Simulation summary

Crystal, Symmetry, Case, measured, Functional, Remark, Result
AgInTe2, I-42m, -1% biaxial strain in the (110) plane, "unstrained AgInTe2 (I-42d): electronic permittivity 6.48 (300 K, E perpendicular to [111]); unstrained AgInTe2 (chalcopyrite, I-42d): refractive index 3.4", r²SCAN, -, lowest zone-center optical phonon frequency (negative if imaginary) 31.76 cm⁻¹; average high-frequency dielectric constant 7.874; static refractive index n(0) averaged over directions 2.806
LaIrZn, P-6m2, -, -, r²SCAN, -, average volume per atom 22.0 A^3/atom
MoF5, C2/c, -, MoF5 (C2/m): formation enthalpy -1387 kJ/mol (alkaline hydrolysis calorimetry), rVV10, -, E_form -2.53 eV per atom
Al2InGaAsSb3, Amm2, on the lattice of Al2InGaPSb3, -, r²SCAN, without LO-TO splitting, highest phonon wavenumber at q = 0 (without LO–TO splitting) 333 cm⁻¹
Hf4GaC2Se, P-6m2, -, -, r²SCAN, -, electron-phonon resistivity at 300 K 19.0 μΩ-cm
Ti2PdSi2, Immm, -, -, LDA, -, average volume per atom 14.4 A^3/atom
CoAsTe, Pmn21, -, -, PBEsol, -, lowest zone-center optical phonon frequency (negative if imaginary) 118.8 cm⁻¹; total EPC strength λ 0.095; electronic MFP λ_e (T = 300 K) 20.81 nm
Zr4CN3, Amm2, -, -, PBEsol, -, E_form -1.21 eV per atom
SiGe4, R3m, -, "Ge0.8Si0.2 (diamond, random alloy, Fd-3m): band gap 0.85 eV (300 K)", AM05, -, calculated VBM–CBM gap 0.48 eV
Sr2IrH5, I4mm, +1.2% uniaxial strain along [001], -, rSCAN, -, calculated VBM–CBM gap 0.82 eV
MnTe, Cmc21, -2.4% biaxial strain in the (100) plane, unstrained MnTe (P63/mmc): volume 25.08 Å³/atom (diffraction), SevenNet-0+D3(BJ) (machine-learned potential), -, average volume per atom 30.6 A^3/atom
CsKAg2O4, C2, -1% biaxial strain in the (001) plane, -, SCAN+rVV10, -, strain energy 0.900 meV atom⁻¹; average in-plane stress (tensile positive) -0.505 GPa
LiHSe, Ama2, -, -, PET-MAD-S 1.6 (machine-learned potential), -, average volume per atom 18.2 A^3/atom
Tl2BaSn2Te4, C2/m, +1.5% uniaxial strain along [010], -, PBEsol, -, strain energy 0.921 meV atom⁻¹; uniaxial normal stress (compression negative) 0.562 GPa
Ca4Cu3AuGa2, Cm, +1% biaxial strain in the (001) plane, -, r²SCAN, -, maximum first-shell bond length around gold 3.140 Å; (001) out-of-plane strain -0.460 %
GeSi3, P2/m, "-1.5% biaxial strain in the (010) plane, other dimensions held", -, Tersoff (force field), -, lowest zone-center optical phonon frequency (negative if imaginary) 132.3 cm⁻¹
Zn4S2SeTe, Pm, +1.6% uniaxial strain along [100], -, PBEsol, -, average volume per atom 22.2 A^3/atom
NiCoSi2, P21, -, -, PBEsol, -, density of states within about 0.2 eV of the Fermi energy 0.407 states/eV per atom
YInO3, Pna21, -, -, AM05, -, electron band mass 0.38 mₑ
In6TeS5, Cm, -, -, HSE06+D3(BJ), -, E_form -0.64 eV per atom
ScBiO4, P2/c, -, -, PBEsol, doubtful, orientationally averaged effective hole mass (harmonic average) 2.218 mₑ
Sr2CuZn, R3m, on the lattice of Ba2CuZn, -, r2SCAN+D3(BJ), -, density of states within about 0.2 eV of the Fermi energy 0.696 states/eV per atom; average Fermi velocity 5.012 10⁵ m/s
Ti2BC, Amm2, -, -, SevenNet-l3i5 (machine-learned potential), -, maximum zone-centre vibrational frequency of the computational cell 686.7 cm⁻¹
RaMgBiH, P3m1, -, -, r²SCAN, -, calculated smallest direct gap 2.018 eV
Ti4MoCu3, P4mm, -, -, r²SCAN, -, density 6.809 g/cm3; mean NN distance 2.613 Å; cell parameter a 4.471 Å; unit-cell parameter c 5.833 Å; mean distance between the molybdenum site and the 14 closest atoms 2.826 Å
CsIrTe2, R-3m, +0.75% uniaxial strain along [0001], -, DD-r2SCANH, -, calculated VBM–CBM gap 1.60 eV
BaCo2Si2, I4/mmm, -, -, PBEsol, -, in-plane ρ_0 × λ (⊥ c) 28.68 10⁻¹⁶ Ω m²; ρ × λ parallel to the c axis 17.78 10⁻¹⁶ Ω m²; polycrystalline Poisson's ratio ν (Hill average) 0.230; isotropic aggregate V_P 5.036 km/s; polycrystalline transverse sound velocity 2.984 km/s; Debye temperature from elastic constants 375.9 K
CaAu2, Imma, -, -, OFR2, -, calculated VBM–CBM gap 0.00 eV
VMo4, R-3m, -, -, MGGAC, -, density of states within about 0.2 eV of the Fermi energy 0.516 states/eV per atom
Ru2Ni4Al3Ge3, I4/mmm, -, -, PBEsol, -, polycrystalline transverse sound velocity 2.632 km/s; Debye temperature from elastic constants 381.2 K
Ga3AlNAs3, Pmm2, -, -, r2SCAN+SOC, -, average volume per atom 19.4 A^3/atom
CrTe2, Pa-3, -, -, PBEsol, -, density of states within about 0.4 eV of the Fermi energy 0.609 states/eV per atom; spin polarisation near the Fermi level -7.61 %; maximum zone-centre vibrational frequency of the computational cell 237.6 cm⁻¹; largest local spin magnetic moment μ_spin 2.596 Bohr magnetons